Calculated properties

Ba5PbNb2S10 in Fmm2 was studied in r2SCAN meta-GGA, where its mean atomic volume equals 28 Å³ per atom.
Within r2SCAN meta-GGA, antiperovskite Sr3SbN in Pm-3m is found to have a mean atomic volume of 28 Å³ per atom.
monoclinic Cs₅Li₃Al₆TiF₃₀ in Cm, #8 was studied in r2SCAN meta-GGA, where its mean atomic volume equals 16 Å³ per atom.
monoclinic CrTiF₈ in P2₁, #4 was studied in r2SCAN+U+rVV10, where its mean atomic volume equals 12 Å³ per atom.
Zn3AlSb3 in C2 was studied in r2SCAN+rVV10, where its mean atomic volume equals 25 Å³ per atom.
rhombohedral SrMgZr₂N₄ in R3̄m, #166 was studied in r2SCAN meta-GGA, where its mean atomic volume equals 13 Å³ per atom.
BaBiZnF7 in P21/c was studied in r2SCAN meta-GGA, where its mean atomic volume equals 15 Å³ per atom.
monoclinic Ga₂HfTaN₅ in Pm, #6 was studied in r2SCAN meta-GGA, where its mean atomic volume equals 12 Å³ per atom.
Within r2SCAN meta-GGA, orthorhombic BaCO₃ in Cmcm, #63 is found to have a mean atomic volume of 14 Å³ per atom. When BaCO3 (Pnma) is measured, the volume is 15.23 Å³/atom (diffraction).
orthorhombic ErH₂(BH₄) in Pmmn, #59 was studied in r2SCAN+rVV10, where its mean atomic volume equals 8 Å³ per atom.
Within r2SCAN meta-GGA, orthorhombic Ti₂GeO₂ in Pnma, #62 is found to have a mean atomic volume of 12 Å³ per atom.
Within r2SCAN+U, monoclinic CrSi₂O₅ in C2/m, #12 is found to have a mean atomic volume of 14 Å³ per atom.
Within r2SCAN meta-GGA, 3R-AgNiO₂ is found to have a mean atomic volume of 11 Å³ per atom. As measured, it has a volume of 11.45 Å³/atom (diffraction).
Within r2SCAN meta-GGA, AgPt2O2 in Imma is found to have a mean atomic volume of 14 Å³ per atom.
trigonal MgTiS₂Cl₂ in P3̄m1, #164 was studied in rev-vdW-DF2, where its mean atomic volume equals 21 Å³ per atom.
Within r2SCAN+U, orthorhombic Sr₂YMnO₅ in Pmma, #51 is found to have a mean atomic volume of 14 Å³ per atom.
Within r2SCAN meta-GGA, monoclinic BaZnTi₂N₄ in Pc, #7 is found to have a mean atomic volume of 14 Å³ per atom.
hexagonal VNi₂Bi in P6₃/mmc, #194 was studied in r2SCAN meta-GGA, where its mean atomic volume equals 15 Å³ per atom.
Within r2SCAN+rVV10, triclinic NaFeSe₂ in P1, #1 is found to have a mean atomic volume of 24 Å³ per atom.
Within r2SCAN+rVV10, triclinic ordered Mg₀.₂₅Hg₀.₇₅O in P1̄, #2 is found to have a mean atomic volume of 15 Å³ per atom.
orthorhombic Y₂MnNi in Pmc2₁, #26 was studied in r2SCAN meta-GGA, where its mean atomic volume equals 22 Å³ per atom.
Mn4Pd3Zn in Pmmm was studied in r2SCAN meta-GGA, where its mean atomic volume equals 15 Å³ per atom.
Within r2SCAN+rVV10, CdMoTe2 in Cm is found to have a mean atomic volume of 32 Å³ per atom.
Within r2SCAN meta-GGA, tetragonal TiW₂Ni in P4₂/mmc, #131 is found to have a mean atomic volume of 15 Å³ per atom.